| compound | space group | case | theory | remark | result | expt. |
|---|---|---|---|---|---|---|
| cubic Sc2OsIr | Fm-3m | (331)-oriented surface | PBEsol | - | specific surface energy 2.48 J m⁻² | - |
| SrPd3Cu2 | P6/mmm | (21-31) surface | r²SCAN+rVV10 | - | specific surface energy 1.63 J m⁻² | - |
| InGa12Al3N16 | I-43m | neutral N vacancy | r2SCAN | - | net moment change per monovacancy (ΔM_vac) 0.87 μ_B | - |
| orthorhombic Zn2NCl | Pna21 | - | r2SCAN | - | calculated E_g^dir 2.62 eV | band gap 3.21 eV |
| WMo | Cmmm | (131) surface | r2SCAN | - | electron work function 4.22 eV | - |
| Zn2InGaO5 | P63/mmc | - | HSE06 with spin-orbit coupling where it matters, over all directions | - | electron effective mass 0.26 m0 | electron mass 0.2 m_e (Seebeck coefficient against carrier density) |
| cubic La3Sn | Pm-3m | (110)-oriented surface | r2SCAN | - | electron work function 2.81 eV | - |
| B2O3-I | - | - | r²SCAN+rVV10 | - | atomic volume 8.9 A^3/atom | volume 9.05 Å³/atom (diffraction) |
| cubic NbGe32Si31 | P-43m | - | r²SCANh | the magnetic order is undecided | net magnetic moment μ 0.02 μB per atom | - |
| BeSO4 | I-4 | - | r²SCAN+rVV10 | - | mass density 2.58 g/cm^3; energy relative to competing phases -174 meV atom⁻¹; cohesive energy 5.08 eV/atom | density 2.44 g/cm³ (α, tetragonal) |
| cubic Y27PN26 | Fm-3m | - | r²SCANh | - | net magnetic moment μ 0.00 μB per atom | - |
| Sm2C2Te | C2/c | (31-1) surface | r2SCAN | - | electron work function 3.15 eV | - |